Calculated properties

compound; space group; case; measured; theory; calculated Eg [eV]
Sn2Sc6N; Fm-3m, cubic; -; -; HSEsol; 0.0
Pt3Nb2; Immm, orthorhombic; -; -; HSE06; 0.0
HgCdCuAs2O8; P1, triclinic; -; -; PBEsol+DMFT; 2.9
ordered Ba2Sn0.5Si0.5O4; Pm, monoclinic; -; -; DD-PBE0; 6.1
AlGaScN3; P3m1, trigonal; +0.75% (0001) biaxial strain; -; vdW-DF-C09; 1.4
ordered Ba0.8Ca0.2Se; R-3m, rhombohedral; [0001], [1-100] shear strain component = +3.38%; -; HSE06; 2.6
K3SbSe3; R3m, rhombohedral; -; -; HSE06; 2.8
Ag2Y3Lu; P4/mmm, tetragonal; -; -; HSE06; 0.0
HfScN; P-6m2, hexagonal; -; -; HISS+SOC; 0.0
InBa2O3Br; P4/nmm, tetragonal; -2% (001) biaxial strain; -; GW (G0W0 from HSE06); 3.8
ordered Sr1.5Ca0.5Ga; P4/mmm, tetragonal; -; -; BEEF-vdW; 0.0
AlAsSiS; P3m1, trigonal; -; -; DD-RSH-CAM; 2.2
ReLaSi2; Cmcm, orthorhombic; -; -; HSE06; 0.0
ZnCuRhHf; I-4m2, tetragonal; -; -; PBEsol+DMFT; 0.0
PtSnS2TeSe; C2/m, monoclinic; uniaxial strain ε = +2.4% along [010]; -; HSE06+D3(BJ); 0.9
ZnVBaF6; P312, trigonal; -; -; ωB97X; 7.5
ordered Hf0.5Zr1.5Cu; P4mm, tetragonal; -; -; mBEEF; 0.0
SnLaNaO4; P4/nmm, tetragonal; -; -; evGW0@r²SCAN; 4.3
monoclinic tungstia; P21/c, monoclinic; -; band gap = 2.76 eV; HSE06; 2.7
Ca3Hf2PbO9; P-3m1; -; -; TM; 3.0
B2 caesium iodide; -; -; band gap = 6.2 eV; r²SCAN; 4.5
ordered Ba0.5Sr0.5HfO3; R3, rhombohedral; [0001], [11-20] shear strain component = +2.25%; -; BLYP; 4.8
Zn3CaS2Se2; Amm2, orthorhombic; -; -; r²SCAN+rVV10; 1.6
Al3Zn2Y; P6/mmm, hexagonal; -; -; r²SCAN+SOC; 0.0
ScIn2GaN4; C2/m; -; -; DD-RSH-CAM; 2.0
SnSrSe2; Cm, monoclinic; -; -; vdW-DF; 0.8
Ga2InNAs2; Imm2, orthorhombic; -; -; LAK; 0.0
ordered Mg0.2Zn0.8S; R-3m, rhombohedral; -; -; HSE06; 1.2
Ag2BiSbSe4; P2/m; -; -; HSE06; 0.4
ordered Cd0.25Zn0.75Se; P3m1, trigonal; using the CdZn3S4 cell parameters; Cd0.25Zn0.75Se (alloy, F-43m): band gap = 2.46 eV (film, 15 K, photoluminescence); r²SCAN+D3(BJ); 1.9
PbCs2Br6; Fm-3m, cubic; using the Cs2TiBr6 cell parameters; -; r²SCAN+rVV10; 0.3
TiTeHBr; R3m; -; -; HSE06+D3(BJ); 1.6